First-principles data

[PBEsol] V2CGa in R-3m: mean atomic volume = 11.7 A^3/atom
[r²SCAN+D3(BJ)-ATM] AuLi in I41/amd: mean atomic volume = 15.2 A^3/atom
[PET-OMat-S (machine-learned potential)] ordered Si0.625Ge0.375 in P1: mean atomic volume = 19.5 A^3/atom
[r2SCAN] FeRu3Pt4 in I4/mmm (remark: not the ground state; doubtful): mean atomic volume = 14.4 A^3/atom
[PBEsol+D3(BJ)] C5N4 in R3c, under 1.5 GPa pressure: mean atomic volume = 12.1 A^3/atom
[r²SCAN+rVV10] Al2CuNi in R3m: mean atomic volume = 13.0 A^3/atom
[PET-MAD-S 1.6 (machine-learned potential)] In6Cu2YLa in Amm2: mean atomic volume = 23.0 A^3/atom
[LDA] Al2GaBSb4 in Amm2: mean atomic volume = 25.4 A^3/atom
[HSE06] ordered Sn0.2Ge0.8 in R3m: mean atomic volume = 25.3 A^3/atom
[r²SCAN0] LuKCs2Cl6 in Fm-3m: mean atomic volume = 34.0 A^3/atom
[HSE06] CoTaSi in F-43m: mean atomic volume = 14.4 A^3/atom
[HISS] Cu3Te2 in P-3m1: mean atomic volume = 19.9 A^3/atom
[GFN1-xTB (tight binding)] ordered Sn0.5Ge0.25Si0.25 in Fmm2, biaxial ε∥ = -0.5%, (100) plane (remark: doubtful: it relaxed to a cell whose proportions differ from the given one's by over 8%): mean atomic volume = 28.1 A^3/atom
[B3LYP+SOC] Cd5Mg2STe6 in R3m, biaxial ε∥ = +1.2%, (0001) plane: mean atomic volume = 35.3 A^3/atom
[HSE06] Sc3Te2Se in P-3m1, -4.5% axial strain in the [0001] direction: mean atomic volume = 23.1 A^3/atom
[MS1] MgCN2 in R-3m, -2% uniaxial strain along [11-20]: mean atomic volume = 10.8 A^3/atom
[HSE06] Ir4ScY3 in P4/mmm: mean atomic volume = 18.9 A^3/atom
[r2SCAN] Hf2N2S in P-3m1, at 2 GPa: mean atomic volume = 14.0 A^3/atom
[rev-vdW-DF2] CoRhFeSi in F-43m, -2% axial strain in the [001] direction: mean atomic volume = 12.0 A^3/atom
[HSE06] Pt2Ta in Cmcm: mean atomic volume = 16.0 A^3/atom [measured: volume 15.90 Å³/atom (diffraction)]
[PBEsol] SrNb2O6 in C2/m: mean atomic volume = 14.5 A^3/atom [measured: SrNb2O6 (P21/c): volume 13.18 Å³/atom (diffraction)]
[HSE06] PbLaAuSeTe2 in Cmcm: mean atomic volume = 29.7 A^3/atom
[LDA] Al3P2As in I-4m2, biaxial ε∥ = -0.5%, (110) plane: mean atomic volume = 20.7 A^3/atom
[r2SCAN] ZrNi6Al in P4/mmm: mean atomic volume = 11.9 A^3/atom
[r²SCAN+D3(BJ)] Sb4O2S2TeSe in Cm, +1% uniaxial strain along [010]: mean atomic volume = 24.0 A^3/atom
[BEEF-vdW] Rh3Y2Ge in R-3m: mean atomic volume = 18.2 A^3/atom
[HISS] PtNb2Si2 in Immm: mean atomic volume = 15.0 A^3/atom
[r2SCAN] Al2GaBP4 in Pmm2: mean atomic volume = 18.0 A^3/atom
[rVV10] ZnN6 in P21/c, +0.75% axial strain in the [010] direction: mean atomic volume = 13.9 A^3/atom
[r²SCAN0+SOC] Cd2HgSnS4 in Pmm2: mean atomic volume = 27.1 A^3/atom
[PBEsol] Cu2RuW in Ama2: mean atomic volume = 13.0 A^3/atom
[PET-MAD-S 1.6 (machine-learned potential)] TiSiC2 in P3m1: mean atomic volume = 11.7 A^3/atom